formula & symmetry & system & method & remark & result & experiment \\
\hline
CdF2(110) on top of SnO2(110), fit 3 & - & - & r²SCAN+rVV10 with HSE06 band edges & - & valence offset (film less substrate) -2.34 eV; conduction offset (film less substrate) 0.0293 eV & - \\
Pm-3m CsCl(110) on I4/mmm Bi2O2Te(103) & - & - & r²SCAN+rVV10 with HSE06 band edges & - & valence offset (film less substrate) -2.76 eV; conduction offset (film less substrate) 3.62 eV & - \\
BiOBr(001) on top of LaSF(001) & - & - & r²SCAN+rVV10 with HSE06 band edges & - & valence offset (film less substrate) -1.03 eV; conduction offset (film less substrate) -0.584 eV & - \\
orthorhombic Ta3WCN3 & Pmm2 & - & DFT (r2SCAN) & - & mass that the first step takes up as Al 3.5 % & - \\
CsPbF3(110) on top of Sb2Se3(100) & - & - & r²SCAN+rVV10 with HSE06 band edges & - & valence offset (film less substrate) 0.340 eV; conduction offset (film less substrate) 1.76 eV & - \\
cubic NiZnAs & F-43m & - & DFT (PBEsol) & - & volume 14.6 Å³ per atom & - \\
KPrO2(10-14) with a LiBr(110) overlayer & - & - & r²SCAN+rVV10 & - & work of separation 0.499 J/m²; shortest distance across 1.84 Å; interface dipole 1.26 eV & - \\
Pm-3m BaSnO3(100) on Pm-3m KZnF3(100) & - & - & r²SCAN+rVV10 with HSE06 band edges & - & valence offset (film less substrate) 1.66 eV; conduction offset (film less substrate) -2.13 eV & - \\
Al4C3(0001) with an Au(111) overlayer & - & - & r²SCAN+rVV10 & this method failed a lab check: work of separation & work of separation 1.09 J/m² & - \\
Fm-3m MgO(100) on P-4m2 InGaAs2(100) [zincblende (110)], fit 2 & - & - & r²SCAN+rVV10 with HSE06 band edges & - & valence offset (film less substrate) -2.29 eV; conduction offset (film less substrate) 3.85 eV & - \\
tetragonal Li4TeO5 & I4/m & partner: Ag(001) & r²SCAN+rVV10 & - & work of adhesion to Ag(001) by r2SCAN+rVV10 0.49 J/m²; wetting ratio with Ag(001) by r2SCAN+rVV10 0.19; energy of the interface with Ag(001) by r2SCAN+rVV10 1.50 J/m² & - \\
Al(100)/LiF(100) & - & - & r²SCAN+rVV10 with HSE06 band edges & this method failed a lab check: a barrier's change between two metals on one substrate & electron barrier 6.21 eV; hole barrier 5.64 eV & - \\
Ti(0001)/YF3(001) interface & - & - & r²SCAN+rVV10 with HSE06 band edges & - & electron barrier 3.28 eV & - \\
Si0.15625Ge0.84375/Si on Si(001) & - & - & HSE06 + SOC & - & electron barrier from the first layer into the second -0.314 eV; hole barrier from the first layer into the second 0.884 eV; calculated first layer's gap 0.552 eV; calculated second layer's gap 1.12 eV & - \\
R3m GeTe(11-20) on R-3c LaAlO3(11-20) & - & - & r²SCAN+rVV10 with HSE06 band edges & - & valence offset (film less substrate) 3.47 eV; conduction offset (film less substrate) -1.07 eV & - \\
Ta(110)/TiO2-ended SrTiO3(001) interface & - & - & r²SCAN+rVV10 & - & spacing 1.14 Å & - \\
AlN(10-10) with a SiTe2(10-10) overlayer & - & - & r²SCAN+rVV10 & this method failed a lab check: work of separation & work of separation 0.880 J/m² & - \\
Pt(100)/InN(10-10), fit 3 & - & - & r²SCAN+rVV10 with HSE06 band edges & this method failed a lab check: a barrier's change between two metals on one substrate & electron barrier -0.457 eV; hole barrier 1.14 eV & - \\
InAlP (62.5% In)/ZnSeTe (75% Te), strained to In0.4375Ga0.5625As (110) & - & - & HSE06 + SOC & - & hole barrier from the first layer into the second -0.468 eV; calculated first layer's gap 1.92 eV; calculated second layer's gap 1.89 eV & - \\
Ir(001)/Ca-ended CaSnO3(010) interface & - & - & r²SCAN+rVV10 with HSE06 band edges & - & electron barrier 1.23 eV & - \\
Sr2ZnN2(001) with an In(110) overlayer & - & - & r²SCAN+rVV10 & this method failed a lab check: work of separation & work of separation 0.966 J/m² & - \\
In0.4375Ga0.5625As/AlAs on In0.25Al0.75As(001) & - & - & HSE06 + SOC & - & electron barrier from the first layer into the second 0.518 eV; hole barrier from the first layer into the second 0.563 eV; calculated first layer's gap 0.743 eV; calculated second layer's gap 1.82 eV & - \\
BeAl2O4(100) on top of CaAl4O7(100) & - & - & r²SCAN+rVV10 with HSE06 band edges & - & valence offset (film less substrate) 0.541 eV; conduction offset (film less substrate) 3.07 eV & - \\
Co(0001)/ZnGa2O4(001) interface & - & - & r²SCAN+rVV10 & - & spacing 1.74 Å & - \\
CaO(100) with a Nb5Si3(100) overlayer & - & - & r²SCAN+rVV10 & - & shortest distance across 2.00 Å; interface dipole 2.92 eV & - \\
Fm-3m Pt(111) on F-43m AlSb(110), fit 2 & - & - & r²SCAN+rVV10 & - & shortest distance across 2.34 Å; interface dipole 1.60 eV & - \\
SrO(100) on top of ScAlN2(010) [wurtzite (10-10)] & - & - & r²SCAN+rVV10 with HSE06 band edges & - & valence offset (film less substrate) -2.09 eV; conduction offset (film less substrate) -1.52 eV & - \\
RuC3O3Br2 & C2/m & - & r²SCAN+rVV10 & - & formation energy -0.76 eV per atom & - \\
orthorhombic MoAl3 & Immm & spin polarisation off & DFT (r2SCAN) & - & volume 14.9 Å³ per atom & MoAl3 (Cm): volume = 15.11 Å³/atom (diffraction) \\
ScAlN2(110) [wurtzite (10-10)] on top of ZnSe(110) & - & - & r²SCAN+rVV10 with HSE06 band edges & - & valence offset (film less substrate) -0.368 eV; conduction offset (film less substrate) 1.50 eV & - \\
cubic CdS(110) on top of PbZrO3(100), fit 2 & - & - & r²SCAN+rVV10 with HSE06 band edges & - & valence offset (film less substrate) -0.440 eV; conduction offset (film less substrate) -1.86 eV & - \\
tetragonal DyCu2Si2 & I4/mmm & - & DFT (r2SCAN) & - & shear modulus 81 GPa; Young's modulus 200 GPa & - \\